Calculated properties

| formula | space group | case | functional | remark | result | observed |
|---|---|---|---|---|---|---|
| Li2PbGeSe4 | I-4 | - | DFT-PBEsol | - | electron effective mass m* 0.76 m_0 | - |
| Ti4Co5Ni | P4/mmm | under biaxial strain of +0.5% in the (110) plane | DFT-PBEsol | - | cell length a 2.983 angstrom; lattice parameter c 13.70 angstrom; calculated density 7.423 g/cm3; mean distance to the closest neighbouring atom 2.480 angstrom; minimum first-shell distance around Co 2.440 angstrom; longest center-to-vertex distance in the Co coordination polyhedron 2.983 angstrom | - |
| BiBPAs | R3m | - | DFT-r2SCAN | - | volume 22.3 Å^3/atom | - |
| rutile SnO2 | P42/mnm | -1.5% uniaxial strain along [001] | revPBE | - | volume 13.2 Å^3/atom | unstrained SnO2 (P42/mnm): volume 11.91 Å³/atom (diffraction) |
| Al | Fm-3m | - | EAM (force field) | - | G_H 32.23 GPa; Young's modulus E in the Hill approximation 85.37 GPa; E − E_hcp -19.01 meV atom⁻¹; Voigt-Reuss-Hill Poisson ratio ν_VRH 0.325; isotropic aggregate V_P 6.736 km/s; transverse acoustic velocity v_T in polycrystalline form 3.433 km/s | shear modulus 27.2 GPa (A1 (fcc), polycrystal), Young's modulus 70 GPa (thin rod), Poisson's ratio 0.34 (pure, soft), longitudinal speed of sound 6.36 km/s (298 K), transverse speed of sound 3100 m/s (fcc, 293 K) |
| Pb2SSe | - | sheet | DFT-HSE06 | - | VBM depth below vacuum 4.54 eV | - |
| CdZn3S2Te2 | P-4m2 | - | DFT-PBE | - | electron effective mass m* 0.09 m_0 | - |
| Ge2V2Te5 | P-3m1 | P-3m1 order with 0% unlike pairs | rVV10 | - | maximum spin magnetic moment on a single atom 2.533 μB; configurational energy relative to the ordered P-3m1 structure containing 29% unlike pairs 33.69 meV atom⁻¹ | - |
| LiPt4Au2Cd | Pmmm | - | DFT-PBE | without LO-TO splitting | highest optical phonon frequency at Γ 379 cm-1 | - |
| LaCuOSe | P4/nmm | -2.4% biaxial strain in the (001) plane | DFT-PBEsol | - | lowest ω_opt(Γ) (< 0 if imaginary) 70.69 cm-1; direction-averaged optical dielectric constant 8.364; orientationally averaged refractive index in the long-wavelength limit 2.892 | - |
| Al2GeSiO7 | Cm | under biaxial strain of +1% in the (001) plane | HSE06@PBE | - | theoretical E_g^dir 5.308 eV | - |
| HfV4S5Se5 | P3m1 | - | PBE+D3(BJ) | - | maximum spin magnetic moment on a single atom 0.983 μB | - |
| CdSnSSe | P4/mmm | external pressure of 1 GPa | DFT-PBE | - | cell length a 4.096 angstrom; lattice parameter c 5.663 angstrom; calculated density 5.979 g/cm3; mean distance to the closest neighbouring atom 2.832 angstrom; minimum first-shell distance around Sn 2.832 angstrom; longest center-to-vertex distance in the Sn coordination polyhedron 2.897 angstrom | - |
| stishovite (SiO2) | - | -3% strain applied along the [100] axis | DFT-PBEsol | - | lattice parameter c 2.695 angstrom; calculated density 4.287 g/cm3; mean distance to the closest neighbouring atom 1.769 angstrom; minimum first-shell distance around O 1.769 angstrom; longest center-to-vertex distance in the O coordination polyhedron 1.796 angstrom; average strain perpendicular to the loading direction 0.832 % | unstrained SiO2 (stishovite, P42/mnm): c = 2.666 Å (296 K, X-ray diffraction), density 4.28 g/cm³ (ambient conditions) |
| VCr2 | P-3m1 | - | PET-OMat-S (machine-learned potential) | - | formation energy per atom 0.28 eV/atom | - |
| face-centered cubic Re | - | - | PET-MAD-S 1.6 (machine-learned potential) | - | volume 14.7 Å^3/atom | Re (P63/mmc): volume 14.71 Å³/atom (diffraction) |